Simulation summary

Within PBE+D3(BJ), a 2D sheet of CdI2-type HfS₂ (4L) is found to have a theoretical band gap of 1.08 eV. Experimentally, bulk HfS2 (1T layered, P-3m1) has a band gap of 2.0 eV. B on the C site (B_{C}) in orthorhombic LiC (No. 71) (site fraction 1/16) was studied in DFT (PBEsol), where its total spin magnetic moment of the cell equals 1 μ_B and its max. atomic spin moment ms equals 0.340 μ_B. monoclinic ScCu₂InO₄ (No. 12) was studied in DFT (PBEsol), where its theoretical band gap equals 1.15 eV. Within BLYP, the (010) surface of Ta2NbCN2 (Amm2) (9.1 Å film) (remark: doubtful: it includes the strain energy of another functional's geometry) is found to have a surface formation energy of 2.84 J m⁻². The (11-20) face of delta-WN (No. 187) (8.6 Å slab) was studied in PET-MAD-S 1.6 (machine-learned potential), where its surface formation energy equals 1.88 J m⁻². rhombohedral NbMoAl₁₀ (No. 148) was studied in rev-vdW-DF2, where its D(E) averaged from about 0.4 eV below to about 0.4 eV above EF equals 0.229 states/eV per atom. Within LDA+U, a 2D sheet of monoclinic Sn₃V₂O₈ (No. 5) (2L) is found to have a conduction band minimum below the vacuum level of 3.58 eV. Within PET-OMat-S (machine-learned potential), monoclinic ordered In₀.₇₅Ga₀.₂₅Sb (No. 6) is found to have a Hill shear modulus of 19.44 GPa, an isotropic Young's modulus in the Voigt–Reuss–Hill (VRH) scheme of 49.56 GPa and a maximum zone-centre phonon frequency ω_max of the modelled cell of 185.0 cm-1. monoclinic HfNb₂Zr₂N₅ (No. 8) was studied in SevenNet-0 (machine-learned potential), where its enthalpy of formation equals -1.46 eV/atom. Within HSE06@PBE, the (001) surface of NaMgAs (P4/nmm) (14.2 Å film) is found to have an ionization potential (IP) of 3.39 eV. The (11-20) face of trigonal MgZn₃S₂Se₂ (No. 156) (5.9 Å slab) was studied in HSE06@PBE, where its theoretical minimum direct energy gap equals 3.564 eV. The (11-20) surface of TaNbC2 (P-6m2) (4.5 Å film) was studied in RPBE, where its D(E) averaged from about 0.2 eV below to about 0.2 eV above EF equals 0.594 states/eV per atom. Within DFT (PBE), neutral Al on the Ga site (Al_{Ga}) in orthorhombic GaAl₂P₂As (No. 44) (30-atom supercell, referenced to the pure elements) (remark: doubtful: it includes the strain energy of another functional's geometry) is found to have a defect formation enthalpy ΔHf of -0.39 eV. black As was studied in r2SCAN meta-GGA, where its D(E) averaged from about 0.4 eV below to about 0.4 eV above EF equals 0.085 states/eV per atom. Within HSE06@PBE, the (110) face of orthorhombic BPC₂ (No. 17) (8.6 Å slab) is found to have an ionization potential (IP) of 5.29 eV. Within DFT (PBE), a (111) slab of NiCu₂ (about 13 Å thick, with vanadium in place of the outermost copper) is found to have a D(E) averaged from about 0.2 eV below to about 0.2 eV above EF of 0.809 states/eV per atom, a spin polarization near EF of 41.92 % and a max. atomic spin moment ms of 1.815 μ_B. Within DFT (PBEsol), a neutral P-site vacancy (V_{P}) (site 1 of 2) in trigonal Al₃P₂As (No. 156) (24-atom simulation cell) (remark: doubtful: the moment doesn't fit the electron count, so bands are partly filled on this k-mesh) is found to have a total spin magnetic moment of the cell of 0.778 μ_B and a max. atomic spin moment ms of 0.177 μ_B. A 2D sheet of orthorhombic ordered Sn₀.₅Ge₀.₅Se (No. 26) (1 monolayer) was studied in DFT (PBE) (remark: doubtful), where its conduction band minimum below the vacuum level equals 3.73 eV. MgCd3O4 (Pm) was studied in WC, where its cell volume per atom equals 15.2 Å3/atom. Within DFT (PBEsol), the (010) surface of CaCdS2O8 (Amm2) (3.5 Å film) is found to have a conduction band minimum below the vacuum level of 4.09 eV. Within MACE-MPA-0+D3(BJ) (machine-learned potential), the (010) face of baddeleyite-type HfO₂ (10.3 Å slab) is found to have a surface formation energy of 2.81 J m⁻². Within DFT (PBEsol), the (110) surface of OsRuB4 (Pmm2) (4.9 Å film) is found to have a theoretical band gap of 0.00 eV. monoclinic ordered MoS₁.₅Se₀.₅ (No. 8) was studied in DFT (PBE) (remark: doubtful: it includes the strain energy of another functional's geometry), where its enthalpy of formation equals -0.83 eV/atom. CuSe (F-43m) was studied in DFT (PBEsol), where its enthalpy of formation equals -0.10 eV/atom. Experiment gives CuSe (P63/mmc) a formation enthalpy of -39.6 kJ/mol, or -0.205 eV per atom (at 298 K, by calorimetry). Within rigid-ion Morse (force field), rhombohedral GeTi₂SnO₈ (No. 160) is found to have a cell volume per atom of 23.9 Å3/atom. The (11-20) face of trigonal Li₂ZnSi₃ (No. 156) (8.1 Å slab) was studied in DFT (PBEsol), where its work function equals 4.12 eV. tetragonal ScNi₄N₅ (No. 123) was studied in MACE-MPA-0 (machine-learned potential), where its enthalpy of formation equals 0.32 eV/atom. The (0001) face of D019 Ti₃Sn (No. 194) (4.7 Å slab) was studied in DFT-LDA, where its work function equals 4.50 eV. Within DFT (PBEsol), the (010) face of orthorhombic ordered Si₀.₅Ge₀.₅ (No. 44) (17.8 Å thick hydrogen-passivated film) is found to have an ionization potential (IP) of 4.42 eV. Within rev-vdW-DF2, Nb substituting for W in WTaTe4 (P-6m2) (1 in 4) (remark: doubtful) is found to have a D(E) averaged from about 0.4 eV below to about 0.4 eV above EF of 0.562 states/eV per atom. Within DFT (PBEsol), the (100) face of tetragonal ordered InAs₀.₈Sb₀.₂ (No. 119) (8.8 Å slab) is found to have an ionization potential (IP) of 4.73 eV. Within DFT (PBEsol), the (100) surface of BaCdAsF (P4/nmm) (6.6 Å film) is found to have an ionization potential (IP) of 3.56 eV.